Relaxed structures from a DFT study of interstitial Au in As2Se3 (P21/c)

They can include metastable forms and reference structures, such as a clean host or a free molecule. Learned potentials proposed many of the starting structures, and made any amorphous part.

A periodic cell (As24AuSe36, charge +3), relaxed in r2SCAN+rVV10 with forces of up to 0.10 eV/Å left:
61
Lattice="0 9.9959 0 0.1042 0 12.0943 12.9675 0 0.0064" pbc="T T T"
Au 2.171 0.015 0.012
As 8.237 6.718 0.219
As 12.598 6.85 0.159
As 4.007 6.667 0.277
Se 4.706 8.771 1.21
Se 8.818 8.816 1.215
Se 1.839 2.171 1.34
Se 10.483 2.105 1.443
Se 0.323 8.91 1.357
Se 6.15 2.019 1.47
Se 6.732 5.847 1.933
Se 2.429 5.856 1.946
Se 11.153 6.056 1.925
As 6.226 7.987 2.931
As 10.381 8.138 2.921
As 2.013 7.962 3.009
As 4.716 3.018 3.196
As 9.116 3.105 3.177
As 0.174 3.039 3.312
Se 12.784 0.841 4.208
Se 4.094 0.894 4.151
Se 8.567 0.982 4.169
Se 4.707 7.032 4.601
Se 9.062 7.032 4.638
Se 0.472 7.107 4.657
Se 1.86 3.816 4.85
Se 10.874 3.824 4.771
Se 6.252 3.782 4.891
As 2.552 1.724 5.832
As 6.993 1.73 5.869
As 11.301 1.741 5.935
As 6.111 8.272 6.191
As 1.89 8.298 6.29
As 10.419 8.283 6.256
Se 11.155 6.234 7.24
Se 2.584 6.209 7.274
Se 6.535 6.187 7.352
Se 3.972 2.914 7.465
Se 8.351 2.981 7.486
Se 12.703 2.982 7.525
Se 4.629 9.171 7.92
Se 8.844 9.03 7.956
Se 0.347 9.117 7.975
As 4.269 6.976 8.818
As 8.287 6.911 8.95
As 12.693 6.992 8.937
As 2.434 2.053 9.114
As 7.038 1.881 9.211
As 11.185 2.017 9.19
Se 6.262 3.958 10.208
Se 10.673 4.145 10.207
Se 2.014 4.16 10.175
Se 6.928 7.909 10.69
Se 11.261 7.996 10.662
Se 4.126 1.111 10.764
Se 2.607 7.849 10.785
Se 8.598 1.197 10.918
Se 12.701 1.25 10.921
As 0.441 3.35 11.849
As 9.161 3.296 11.925
As 4.813 3.17 11.975

A periodic cell (As24AuSe36, charge +1), relaxed in r2SCAN+rVV10 with forces of up to 0.19 eV/Å left:
61
Lattice="0 9.9959 0 0.1042 0 12.0943 12.9675 0 0.0064" pbc="T T T"
As 12.472 6.932 0.033
As 3.792 6.793 0.104
As 8.008 6.798 0.071
Se 4.436 8.82 1.19
Se 8.641 8.847 1.158
Se 0.109 8.894 1.218
Se 2.026 2.034 1.443
Se 6.309 1.982 1.466
Se 10.575 1.967 1.507
Se 10.717 6.064 1.585
Se 2.244 5.931 1.784
Se 6.547 5.894 1.806
As 1.712 8.03 2.836
As 10.215 8.114 2.825
As 5.979 7.991 2.856
Au 12.106 4.682 3.058
As 9.075 2.915 3.187
As 4.911 2.999 3.192
As 0.822 2.985 3.296
Se 8.563 0.82 4.235
Se 4.339 0.883 4.219
Se 12.97 0.945 4.246
Se 0.283 7.042 4.547
Se 8.916 6.991 4.542
Se 4.583 6.95 4.567
Se 2.313 3.813 4.946
Se 6.468 3.78 4.875
Se 10.551 3.778 4.965
As 2.882 1.732 5.986
As 7.07 1.727 5.953
As 11.455 1.752 5.957
As 5.999 8.184 6.146
As 10.315 8.226 6.152
As 1.713 8.25 6.173
Se 2.287 6.196 7.248
Se 6.657 6.151 7.224
Se 10.982 6.201 7.225
Se 12.831 3.025 7.519
Se 8.486 2.938 7.55
Se 4.255 2.986 7.587
Se 0.179 9.142 7.839
Se 4.486 9.062 7.85
Se 8.796 9.087 7.855
As 3.886 6.97 8.889
As 8.195 6.987 8.886
As 12.558 7.034 8.861
As 7.111 1.924 9.28
As 2.785 1.998 9.272
As 11.448 2.018 9.275
Se 2.208 4.138 10.245
Se 6.54 4.059 10.254
Se 10.858 4.124 10.288
Se 2.507 8.036 10.597
Se 6.75 8.038 10.56
Se 11.154 8.108 10.555
Se 8.725 1.175 10.912
Se 13.015 1.237 10.948
Se 4.307 1.203 10.968
As 9.321 3.226 11.972
As 0.695 3.302 11.965
As 5.026 3.258 11.976

A periodic cell (As24AuSe36, charge -1), relaxed in r2SCAN+rVV10 with forces of up to 0.34 eV/Å left:
61
Lattice="0 9.9959 0 0.1042 0 12.0943 12.9675 0 0.0064" pbc="T T T"
As 12.375 6.957 0.049
As 3.761 6.893 0.075
As 7.97 6.892 0.078
Se 4.372 8.915 1.201
Se 8.628 8.908 1.21
Se 0.026 8.902 1.272
Se 2.206 2.163 1.356
Se 10.604 1.924 1.499
Se 6.288 2.096 1.475
Se 10.608 6.076 1.587
Se 2.246 5.938 1.736
Se 6.495 5.963 1.794
Au 12.476 4.753 2.531
As 5.915 8.056 2.849
As 1.604 7.981 2.868
As 10.192 8.103 2.878
As 0.703 2.784 3.176
As 4.881 3.087 3.213
As 9.31 2.93 3.301
Se 4.304 0.94 4.17
Se 8.586 0.845 4.252
Se 0.24 6.849 4.531
Se 8.895 6.948 4.578
Se 4.53 6.993 4.559
Se 0.245 0.438 4.812
Se 2.111 3.776 4.84
Se 6.503 3.817 4.862
Se 10.933 3.547 4.961
As 2.791 1.732 5.925
As 7.095 1.77 5.951
As 11.535 1.479 6.12
As 1.542 8.237 6.146
As 5.915 8.257 6.145
As 10.361 8.139 6.173
Se 6.594 6.224 7.224
Se 2.176 6.111 7.299
Se 10.913 6.085 7.279
Se 4.302 3.035 7.458
Se 8.545 2.981 7.516
Se 12.842 2.943 7.623
Se 4.354 9.09 7.798
Se 8.828 9.087 7.832
Se 13.008 8.983 7.886
As 12.518 6.864 8.925
As 3.761 6.96 8.86
As 8.148 7.032 8.881
As 7.108 2.039 9.247
As 2.892 2.073 9.17
As 11.476 2.022 9.391
Se 2.328 4.208 10.122
Se 6.609 4.167 10.257
Se 10.841 4.139 10.379
Se 6.723 8.117 10.547
Se 11.117 8.12 10.546
Se 2.426 8.076 10.591
Se 8.652 1.194 10.921
Se 4.441 1.265 10.858
Se 0.147 1.324 10.999
As 5.021 3.32 11.933
As 9.302 3.203 12.032
As 0.881 3.41 11.969

A periodic cell (As24AuSe36, net moment 1 μB), relaxed in r2SCAN+rVV10 with forces of up to 0.23 eV/Å left:
61
Lattice="0 9.9959 0 0.1042 0 12.0943 12.9675 0 0.0064" pbc="T T T"
As 12.457 6.911 0.046
As 3.779 6.799 0.099
As 8.009 6.81 0.076
Se 4.433 8.837 1.175
Se 0.108 8.881 1.218
Se 8.66 8.851 1.166
Se 2.083 2.05 1.374
Se 10.565 1.945 1.514
Se 6.299 1.995 1.464
Se 10.72 6.039 1.611
Se 2.239 5.913 1.777
Se 6.549 5.889 1.806
As 1.694 8.008 2.845
As 5.973 7.997 2.836
As 10.239 8.11 2.832
Au 12.2 4.647 3.018
As 9.095 2.91 3.208
As 4.893 3.007 3.194
As 0.855 2.9 3.321
Se 8.538 0.818 4.239
Se 4.329 0.881 4.215
Se 12.95 0.815 4.417
Se 0.283 6.998 4.55
Se 8.926 7 4.549
Se 4.572 6.974 4.552
Se 2.324 3.847 4.94
Se 6.463 3.793 4.867
Se 10.586 3.741 4.964
As 2.89 1.747 5.982
As 7.046 1.737 5.954
As 11.41 1.698 6.017
As 5.971 8.232 6.131
As 10.342 8.225 6.151
As 1.682 8.283 6.16
Se 6.642 6.2 7.213
Se 10.991 6.188 7.229
Se 2.255 6.203 7.26
Se 8.47 2.955 7.539
Se 12.809 3.013 7.54
Se 4.294 3.003 7.556
Se 0.152 9.129 7.84
Se 4.444 9.081 7.815
Se 8.815 9.095 7.847
As 3.85 6.963 8.886
As 8.195 7 8.876
As 12.564 7.007 8.875
As 2.812 2.043 9.231
As 7.091 1.94 9.271
As 11.433 2.042 9.304
Se 2.252 4.182 10.198
Se 6.547 4.072 10.259
Se 10.837 4.152 10.315
Se 2.485 8.035 10.602
Se 6.755 8.046 10.553
Se 11.154 8.095 10.564
Se 4.339 1.217 10.912
Se 8.698 1.174 10.909
Se 13.028 1.262 10.938
As 9.314 3.212 11.987
As 0.759 3.311 11.97
As 5.013 3.259 11.969

A periodic cell (As24AuSe36, charge +2, net moment 1 μB), relaxed in r2SCAN+rVV10:
61
Lattice="0 9.9959 0 0.1042 0 12.0943 12.9675 0 0.0064" pbc="T T T"
Au 2.172 0.011 0.016
As 8.227 6.734 0.203
As 12.598 6.824 0.174
As 4.015 6.649 0.258
Se 4.674 8.758 1.21
Se 8.822 8.825 1.205
Se 0.304 8.887 1.342
Se 1.819 2.252 1.404
Se 6.126 2.02 1.459
Se 10.502 2.1 1.456
Se 2.431 5.893 1.942
Se 6.742 5.886 1.942
Se 11.136 6.044 1.934
As 10.38 8.135 2.915
As 1.97 7.997 3.002
As 6.203 8.01 2.952
As 4.724 3.041 3.192
As 9.102 3.1 3.18
As 0.255 3.091 3.257
Se 4.091 0.917 4.142
Se 12.795 0.907 4.169
Se 8.542 0.966 4.16
Se 4.71 7.027 4.621
Se 9.049 7.055 4.631
Se 0.451 7.103 4.653
Se 10.729 3.844 4.842
Se 1.89 3.835 4.866
Se 6.272 3.789 4.886
As 2.561 1.739 5.836
As 6.993 1.73 5.87
As 11.296 1.759 5.9
As 6.114 8.255 6.231
As 1.88 8.277 6.288
As 10.418 8.285 6.261
Se 11.14 6.226 7.244
Se 2.553 6.181 7.257
Se 6.682 6.169 7.287
Se 3.991 2.914 7.47
Se 8.364 2.961 7.499
Se 12.701 2.986 7.508
Se 8.867 9.047 7.971
Se 0.352 9.102 7.983
Se 4.616 9.108 7.962
As 4.188 6.924 8.866
As 8.306 6.913 8.95
As 12.687 6.976 8.937
As 2.475 2.019 9.121
As 7.029 1.88 9.211
As 11.209 2 9.178
Se 6.28 3.971 10.197
Se 2.01 4.123 10.179
Se 10.668 4.122 10.19
Se 2.627 7.766 10.719
Se 6.908 7.912 10.675
Se 11.284 7.995 10.67
Se 4.142 1.129 10.78
Se 8.587 1.193 10.922
Se 12.738 1.254 10.921
As 9.182 3.28 11.931
As 0.429 3.365 11.864
As 4.815 3.193 11.955

A periodic cell (As24AuSe36, charge +1), relaxed in r2SCAN+rVV10 with forces of up to 0.13 eV/Å left:
61
Lattice="0 9.9959 0 0.1042 0 12.0943 12.9675 0 0.0064" pbc="T T T"
As 3.829 6.922 0.008
As 8.117 6.76 0.087
As 12.312 6.808 0.052
Se 0.011 8.845 1.152
Se 8.726 8.792 1.192
Se 4.464 8.866 1.217
Se 6.343 1.982 1.445
Se 1.852 1.969 1.527
Se 10.602 1.975 1.482
Se 2.064 6.053 1.542
Se 6.566 5.872 1.751
Se 10.865 5.897 1.792
As 6.025 7.946 2.841
As 1.577 8.091 2.823
Au 3.425 4.592 2.926
As 10.29 7.987 2.852
As 0.346 2.918 3.206
As 9.197 2.973 3.214
As 5.115 2.914 3.294
Se 8.654 0.842 4.23
Se 12.821 0.815 4.246
Se 4.264 0.893 4.263
Se 4.593 6.937 4.534
Se 0.255 6.986 4.531
Se 8.907 6.936 4.565
Se 1.883 3.764 4.945
Se 10.738 3.766 4.907
Se 6.58 3.747 4.962
As 2.749 1.743 5.959
As 7.186 1.67 5.994
As 11.34 1.709 5.98
As 1.665 8.21 6.143
As 6.01 8.191 6.131
As 10.297 8.183 6.152
Se 2.312 6.179 7.22
Se 6.591 6.153 7.241
Se 11.004 6.163 7.223
Se 4.133 2.988 7.538
Se 8.54 2.94 7.594
Se 12.774 2.933 7.558
Se 0.149 9.105 7.834
Se 4.494 9.108 7.8
Se 8.779 9.055 7.849
As 3.904 7.016 8.84
As 8.193 6.945 8.871
As 12.517 7.016 8.897
As 11.373 1.924 9.276
As 2.75 1.978 9.29
As 7.072 1.952 9.278
Se 6.488 4.086 10.249
Se 2.188 4.084 10.321
Se 10.791 4.053 10.256
Se 2.525 8.117 10.535
Se 6.818 8.004 10.588
Se 11.05 8.062 10.558
Se 12.965 1.185 10.935
Se 4.329 1.186 10.951
Se 8.585 1.18 10.994
As 0.614 3.229 11.99
As 4.983 3.249 11.979
As 9.301 3.243 11.993

A periodic cell (As24AuSe36, charge +1), relaxed in r2SCAN+rVV10 with forces of up to 0.18 eV/Å left:
61
Lattice="0 9.9959 0 0.1042 0 12.0943 12.9675 0 0.0064" pbc="T T T"
As 12.334 6.796 0.046
As 3.849 6.91 0.005
As 8.122 6.762 0.086
Se 0.015 8.839 1.129
Se 8.759 8.796 1.166
Se 4.459 8.873 1.191
Se 6.324 2.005 1.424
Se 1.857 1.934 1.488
Se 10.593 1.976 1.459
Se 2.081 6.054 1.546
Se 6.574 5.889 1.763
Se 10.885 5.876 1.781
As 6.047 7.99 2.812
As 10.314 7.975 2.827
As 1.591 8.102 2.795
Au 3.399 4.611 3.004
As 0.371 2.893 3.178
As 9.19 2.986 3.185
As 5.106 2.942 3.27
Se 12.826 0.796 4.225
Se 4.282 0.91 4.232
Se 8.621 0.864 4.204
Se 8.921 6.932 4.539
Se 0.284 6.977 4.504
Se 4.62 7.008 4.525
Se 1.88 3.749 4.937
Se 6.568 3.782 4.937
Se 10.745 3.757 4.876
As 2.771 1.719 5.942
As 11.342 1.7 5.95
As 7.162 1.705 5.971
As 1.685 8.202 6.121
As 6.05 8.219 6.135
As 10.331 8.17 6.121
Se 11.002 6.142 7.2
Se 2.348 6.173 7.191
Se 6.632 6.172 7.222
Se 12.77 2.913 7.538
Se 4.148 2.987 7.508
Se 8.53 2.959 7.573
Se 8.819 9.042 7.828
Se 0.172 9.082 7.82
Se 4.517 9.103 7.807
As 3.927 7.002 8.826
As 8.225 6.95 8.868
As 12.536 6.985 8.863
As 11.384 1.911 9.266
As 2.755 1.986 9.261
As 7.066 1.973 9.264
Se 6.486 4.116 10.23
Se 10.817 4.05 10.234
Se 2.182 4.102 10.269
Se 11.079 8.032 10.53
Se 2.535 8.085 10.522
Se 6.838 8.004 10.576
Se 4.321 1.21 10.937
Se 12.987 1.159 10.904
Se 8.596 1.182 10.957
As 0.631 3.213 11.943
As 9.309 3.242 11.959
As 4.981 3.275 11.953

A periodic cell (As24AuSe36, net moment 1 μB), relaxed in r2SCAN+rVV10 with forces of up to 0.20 eV/Å left:
61
Lattice="0 9.9959 0 0.1042 0 12.0943 12.9675 0 0.0064" pbc="T T T"
As 12.516 6.91 0.116
As 3.729 6.797 0.163
Au 7.692 4.561 0.966
Se 0.091 8.948 1.218
Se 8.506 8.562 1.277
Se 4.423 8.812 1.25
Se 6.296 2.101 1.427
Se 1.963 2.105 1.456
Se 10.695 1.904 1.63
Se 2.125 5.976 1.84
Se 11 5.969 1.817
Se 5.741 5.599 2.1
As 5.881 7.828 2.947
As 10.267 8.013 2.864
As 1.662 8.105 2.865
As 9.232 2.963 3.244
As 0.595 3.111 3.207
As 4.831 2.984 3.251
Se 4.314 0.81 4.225
Se 12.97 0.975 4.189
Se 8.638 0.846 4.28
Se 8.958 6.962 4.619
Se 0.252 7.093 4.591
Se 4.38 7.085 4.74
Se 6.468 3.74 4.856
Se 2.213 3.818 4.865
Se 10.747 3.83 4.914
As 2.791 1.727 5.901
As 7.059 1.685 5.942
As 11.485 1.79 5.93
As 10.351 8.246 6.184
As 1.651 8.322 6.196
As 5.902 8.261 6.224
Se 6.551 6.178 7.208
Se 11.043 6.212 7.26
Se 2.256 6.269 7.287
Se 4.188 2.936 7.521
Se 8.459 2.927 7.532
Se 12.924 3.033 7.475
Se 8.771 9.035 7.855
Se 0.122 9.179 7.887
Se 4.481 9.137 7.992
As 8.216 6.874 8.8
As 12.578 7.05 8.925
As 3.833 7.029 8.964
As 2.731 1.95 9.22
As 11.463 2.13 9.203
As 7.106 1.875 9.266
Se 6.421 4.01 10.143
Se 10.923 4.282 10.111
Se 2.23 4.104 10.216
Se 11.201 8.152 10.628
Se 6.921 7.745 10.656
Se 2.445 8.093 10.652
Se 4.266 1.132 10.919
Se 12.967 1.284 10.916
Se 8.692 1.163 10.957
As 4.893 3.223 11.873
As 0.67 3.332 11.936
As 9.576 3.153 11.978
As 8.691 6.662 11.962

A periodic cell (As24AuSe36, net moment 1 μB), relaxed in r2SCAN+rVV10 with forces of up to 0.12 eV/Å left:
61
Lattice="0 9.9959 0 0.1042 0 12.0943 12.9675 0 0.0064" pbc="T T T"
As 3.759 6.722 0.086
As 8.12 6.822 0.112
As 12.423 6.768 0.137
Se 0.144 8.775 1.235
Se 4.317 8.753 1.241
Se 8.745 8.852 1.213
Se 1.938 2.048 1.518
Se 6.349 2.052 1.472
Se 10.609 2.151 1.471
Se 2.254 5.699 1.689
Se 6.601 5.914 1.803
Se 10.866 5.939 1.833
As 5.951 7.987 2.847
As 1.629 7.81 2.884
As 10.307 8.044 2.873
As 4.936 3.088 3.168
As 9.139 3.122 3.172
As 0.632 3.289 3.161
Se 12.638 1.157 3.977
Se 4.391 0.921 4.236
Se 8.616 0.975 4.157
Au 1.807 9.935 4.428
Se 0.218 6.774 4.585
Se 4.612 6.92 4.577
Se 8.902 7.034 4.59
Se 2.186 3.849 4.888
Se 6.436 3.845 4.896
Se 10.648 3.911 4.901
As 7.125 1.774 5.913
As 11.302 1.851 5.936
As 2.906 1.797 5.979
As 1.655 8 6.17
As 5.937 8.227 6.173
As 10.354 8.204 6.187
Se 6.653 6.217 7.266
Se 10.952 6.164 7.288
Se 2.315 5.94 7.41
Se 12.838 2.941 7.487
Se 8.508 2.996 7.526
Se 4.361 2.985 7.602
Se 0.192 9.035 7.83
Se 4.315 9.047 7.782
Se 8.844 9.115 7.877
As 3.869 6.923 8.917
As 8.219 7.024 8.917
As 12.555 6.962 8.924
As 7.116 1.943 9.244
As 11.471 1.929 9.25
As 2.879 1.969 9.251
Se 6.5 4.072 10.21
Se 10.886 4.076 10.196
Se 2.267 4.085 10.262
Se 2.459 7.974 10.618
Se 11.158 8.026 10.631
Se 6.813 8.054 10.623
Se 8.694 1.232 10.933
Se 13.053 1.179 10.915
Se 4.381 1.176 10.965
As 0.712 3.257 11.94
As 9.327 3.32 11.91
As 5.025 3.252 11.968

A periodic cell (As24AuSe36, charge -1), relaxed in r2SCAN+rVV10 with forces of up to 0.22 eV/Å left:
61
Lattice="0 9.9959 0 0.1042 0 12.0943 12.9675 0 0.0064" pbc="T T T"
As 5.249 3.208 0.04
As 3.717 6.849 0.076
As 8.073 6.802 0.106
As 12.334 6.777 0.091
Se 0.011 8.822 1.181
Se 4.334 8.852 1.219
Se 8.731 8.855 1.167
Se 10.58 2.014 1.436
Se 1.758 1.807 1.467
Se 6.498 1.846 1.625
Au 3.497 3.85 1.686
Se 2.036 5.983 1.657
Se 6.551 5.929 1.798
Se 10.846 5.892 1.822
As 5.922 8.006 2.845
As 10.263 8.011 2.834
As 1.57 8.069 2.881
As 0.437 2.873 3.241
As 9.212 3.043 3.18
As 5.09 2.757 3.347
Se 12.82 0.782 4.248
Se 8.685 0.91 4.208
Se 4.559 6.923 4.541
Se 8.848 7.018 4.548
Se 4.429 0.672 4.562
Se 0.22 6.969 4.575
Se 2.097 3.651 4.843
Se 10.843 3.817 4.816
Se 6.585 3.844 4.928
As 11.332 1.755 5.945
As 2.756 1.657 6.02
As 7.278 1.803 5.987
As 5.947 8.252 6.12
As 1.659 8.173 6.162
As 10.219 8.303 6.151
Se 2.31 6.127 7.217
Se 10.871 6.232 7.208
Se 6.51 6.194 7.266
Se 8.765 3.104 7.434
Se 12.804 2.933 7.52
Se 4.098 3.001 7.555
Se 8.664 9.154 7.757
Se 0.146 9.062 7.854
Se 4.429 9.058 7.851
As 3.878 6.943 8.885
As 8.116 6.898 8.889
As 12.452 6.968 8.863
As 11.343 1.957 9.215
As 7.189 2.405 9.16
As 2.842 1.978 9.382
Se 6.875 4.572 10.072
Se 2.124 4.072 10.33
Se 10.91 4.096 10.255
Se 2.447 8.043 10.556
Se 6.779 8.028 10.616
Se 11.051 8.008 10.57
Se 8.609 1.321 10.842
Se 12.903 1.108 10.87
Se 4.517 1.254 10.936
As 0.524 3.148 11.931
As 9.305 3.313 11.941

A periodic cell (As24AuSe36, charge -1), relaxed in r2SCAN+rVV10 with forces of up to 0.12 eV/Å left:
61
Lattice="0 9.9959 0 0.1042 0 12.0943 12.9675 0 0.0064" pbc="T T T"
As 5.592 3.174 0.054
As 12.376 6.678 0.122
As 3.773 6.78 0.122
As 8.038 6.786 0.085
Au 3.426 3.358 1.085
Se 0.059 8.736 1.136
Se 8.746 8.842 1.112
Se 4.369 8.876 1.126
Se 10.481 2.007 1.406
Se 1.572 1.744 1.494
Se 2.282 5.9 1.847
Se 10.819 5.879 1.831
Se 6.539 5.964 1.824
Se 6.404 1.7 1.871
As 1.634 8.036 2.837
As 10.274 8.031 2.803
As 5.932 8.098 2.805
As 9.12 3.016 3.17
As 0.307 2.942 3.268
As 4.912 2.833 3.357
Se 12.76 0.83 4.258
Se 8.704 0.901 4.253
Se 4.227 0.784 4.505
Se 0.244 6.999 4.547
Se 4.575 7.04 4.53
Se 8.843 7.081 4.531
Se 2.003 3.736 4.815
Se 10.8 3.852 4.76
Se 6.513 3.825 4.961
As 2.59 1.735 6.019
As 7.281 1.837 6.008
As 11.254 1.815 5.952
As 10.256 8.318 6.141
As 5.942 8.373 6.106
As 1.667 8.2 6.153
Se 2.353 6.149 7.187
Se 10.885 6.227 7.166
Se 6.542 6.306 7.184
Se 8.801 3.172 7.379
Se 3.995 3.026 7.544
Se 12.754 2.971 7.535
Se 8.745 9.193 7.787
Se 0.153 9.032 7.873
Se 4.407 9.107 7.862
As 12.487 6.907 8.831
As 8.136 6.964 8.849
As 3.902 6.964 8.877
As 7.152 2.472 9.062
As 11.257 1.974 9.185
As 2.906 1.938 9.425
Se 6.808 4.64 9.93
Se 10.882 4.111 10.248
Se 2.07 3.988 10.359
Se 11.104 7.891 10.586
Se 2.453 7.957 10.593
Se 6.78 8.05 10.587
Se 12.801 1.067 10.834
Se 4.834 1.332 10.767
Se 8.543 1.359 10.78
As 0.383 3.094 11.92
As 9.245 3.327 11.905

A periodic cell (As24AuSe36, charge +1), relaxed in r2SCAN+rVV10 with forces of up to 0.17 eV/Å left:
61
Lattice="0 9.9959 0 0.1042 0 12.0943 12.9675 0 0.0064" pbc="T T T"
As 12.481 6.954 0.05
As 3.818 6.809 0.125
As 8.011 6.847 0.075
Se 0.136 8.929 1.202
Se 4.461 8.856 1.191
Se 8.662 8.894 1.161
Se 2.006 2.049 1.42
Se 6.271 2.019 1.482
Se 10.532 2.023 1.515
Se 10.727 6.12 1.605
Se 6.568 5.946 1.825
Se 2.259 5.962 1.795
As 1.718 8.064 2.83
As 10.234 8.178 2.847
As 6.002 8.047 2.872
Au 12.114 4.715 3.029
As 4.884 3.035 3.206
As 9.041 2.982 3.193
As 0.834 2.996 3.29
Se 4.319 0.912 4.229
Se 8.531 0.881 4.234
Se 12.922 0.985 4.259
Se 0.301 7.063 4.547
Se 4.584 7.019 4.573
Se 8.921 7.06 4.568
Se 6.428 3.822 4.892
Se 2.288 3.824 4.967
Se 10.516 3.833 4.972
As 2.878 1.755 6
As 7.039 1.768 5.958
As 11.41 1.815 5.974
As 6.006 8.231 6.167
As 1.737 8.288 6.172
As 10.338 8.279 6.169
Se 2.313 6.228 7.24
Se 6.678 6.189 7.22
Se 11.005 6.235 7.219
Se 8.46 2.987 7.544
Se 12.806 3.052 7.549
Se 4.225 3.014 7.606
Se 4.515 9.1 7.894
Se 8.804 9.131 7.86
Se 0.208 9.16 7.854
As 3.907 6.988 8.9
As 8.212 7.026 8.888
As 12.582 7.052 8.865
As 2.76 2.015 9.282
As 7.072 1.973 9.273
As 11.403 2.044 9.279
Se 2.172 4.144 10.259
Se 6.498 4.097 10.262
Se 10.823 4.154 10.298
Se 2.521 8.039 10.618
Se 6.756 8.077 10.555
Se 11.185 8.129 10.555
Se 8.677 1.228 10.919
Se 12.973 1.264 10.944
Se 4.286 1.235 10.982
As 0.647 3.328 11.974
As 4.99 3.291 11.991
As 9.278 3.277 11.981

A periodic cell (As24AuSe36, charge +1), relaxed in r2SCAN+rVV10 with forces of up to 0.20 eV/Å left:
61
Lattice="0 9.9959 0 0.1042 0 12.0943 12.9675 0 0.0064" pbc="T T T"
As 3.669 6.644 0.069
As 8.087 6.716 0.091
As 12.45 6.688 0.104
Se 0.1 8.748 1.149
Se 4.236 8.737 1.07
Se 8.971 8.752 1.063
Se 1.938 1.916 1.48
Se 6.254 1.995 1.517
Se 10.58 1.995 1.51
Se 2.198 5.815 1.833
Se 10.955 5.802 1.832
Se 6.581 5.915 1.818
As 5.737 7.957 2.735
As 1.647 7.949 2.832
As 10.444 7.912 2.85
Au 7.361 9.717 2.91
As 0.527 2.952 3.183
As 4.792 2.982 3.206
As 9.271 3.104 3.232
Se 4.239 0.877 4.239
Se 12.914 0.854 4.238
Se 8.755 1.038 4.445
Se 8.956 6.973 4.535
Se 0.252 6.953 4.569
Se 4.544 6.989 4.592
Se 6.367 3.852 4.844
Se 2.069 3.779 4.855
Se 10.847 3.83 4.895
As 2.71 1.74 5.932
As 11.473 1.776 5.978
As 7.003 1.876 6.006
As 1.669 8.21 6.141
As 5.998 8.241 6.157
As 10.329 8.211 6.162
Se 2.389 6.156 7.157
Se 6.665 6.185 7.192
Se 10.95 6.161 7.22
Se 4.124 2.955 7.533
Se 12.856 2.997 7.582
Se 8.433 3.053 7.575
Se 0.182 9.013 7.879
Se 4.493 9.07 7.886
Se 8.8 9.084 7.857
As 3.913 6.931 8.861
As 12.549 6.891 8.87
As 8.219 6.974 8.873
As 2.749 1.903 9.251
As 7.048 1.98 9.283
As 11.406 1.954 9.256
Se 2.175 4.013 10.27
Se 6.446 4.084 10.288
Se 10.822 4.062 10.279
Se 2.431 7.906 10.544
Se 11.161 7.909 10.587
Se 6.812 7.976 10.613
Se 4.348 1.132 10.9
Se 12.941 1.124 10.925
Se 8.632 1.179 10.927
As 0.649 3.158 11.979
As 4.915 3.194 11.955
As 9.292 3.217 11.981

A periodic cell (As24AuSe36, net moment 1 μB), relaxed in r2SCAN+rVV10 with forces of up to 0.14 eV/Å left:
61
Lattice="0 9.9959 0 0.1042 0 12.0943 12.9675 0 0.0064" pbc="T T T"
As 3.736 6.737 0.139
As 7.767 6.87 0.117
As 12.609 6.898 0.2
Se 4.399 8.765 1.22
Se 0.228 8.945 1.246
Se 8.533 8.834 1.283
Se 6.231 1.97 1.465
Se 10.593 1.952 1.523
Se 1.951 2.059 1.482
Se 2.159 5.928 1.838
Se 10.962 6.008 1.783
Se 6.33 5.696 1.941
As 10.256 8.077 2.805
As 5.88 7.834 2.92
As 1.757 8.059 2.908
As 4.86 3.021 3.195
As 9.165 3.008 3.206
As 0.536 3.062 3.197
Se 4.272 0.878 4.228
Se 8.6 0.897 4.24
Se 12.907 0.945 4.205
Se 4.382 6.908 4.618
Se 8.968 7.001 4.571
Se 0.261 7.083 4.57
Se 6.455 3.782 4.833
Se 2.112 3.813 4.865
Se 10.707 3.84 4.885
As 7.067 1.736 5.94
As 2.765 1.757 5.913
As 11.388 1.79 5.914
As 5.851 8.171 6.134
As 1.747 8.251 6.135
As 10.295 8.272 6.184
Se 6.46 6.113 7.172
Se 2.24 6.187 7.253
Se 11.008 6.277 7.301
Se 4.173 2.983 7.514
Se 8.467 2.97 7.54
Se 12.806 2.99 7.521
Se 8.654 9.14 7.759
Se 0.256 9.197 7.834
Se 4.412 9.074 7.885
As 7.976 7.056 8.842
As 3.851 6.948 8.906
As 12.69 7.098 8.858
As 11.481 1.833 9.191
As 7.081 1.918 9.246
As 2.738 2.003 9.226
Se 2.165 4.124 10.24
Se 10.853 3.949 10.341
Se 6.495 4.031 10.258
Se 6.563 8.082 10.521
Se 2.467 8.011 10.632
Se 11.376 8.242 10.625
Au 9.75 6.266 10.71
Se 8.646 1.082 10.892
Se 4.263 1.182 10.917
Se 13.041 1.179 10.911
As 9.281 3.115 11.993
As 4.958 3.222 11.964
As 0.645 3.266 11.959
